Simulation summary

Calculations on tetragonal ordered ZnS0.25Se0.25Te0.5 in No. 115 with r2SCAN (remark: doubtful: it includes the strain energy of another functional's geometry) yield an enthalpy of formation of -0.7 eV atom⁻¹.
With PET-MAD-S 1.6 (machine-learned potential), we obtain for trigonal Zn2SnPbW2O12 in No. 147 a bulk modulus B of 188 GPa.
Calculations on tetragonal BaSr2AlO4F in No. 140 with DD-PBE0 yield a calculated electronic band gap of 7.4 eV.
With GW (G0W0 from PBE), we obtain for cubic Mg2FeH6 in No. 225 (shear strain of +2.25% between the [110] and [001] directions) a calculated electronic band gap of 3.0 eV.
With HSE06+D3, we obtain for triclinic C22H24S2 in No. 2 (P = 1.5 GPa) a calculated electronic band gap of 3.4 eV.
Experimentally, C6H15N3O7 (P21) has a volume of 8.63 Å³/atom (98 K, diffraction). With rVV10, we obtain for monoclinic C6H15N3O7 in No. 4 a volume of 9 Å^3/atom.
With MACE-MPA-0 (machine-learned potential), we obtain for monoclinic Ge6Se5Te in No. 12 (-1% axial strain in the [010] direction) a volume of 24 Å^3/atom.
With SevenNet-0 (machine-learned potential), we obtain for Mg3Pt2Al4 in C2/m a volume of 17 Å^3/atom.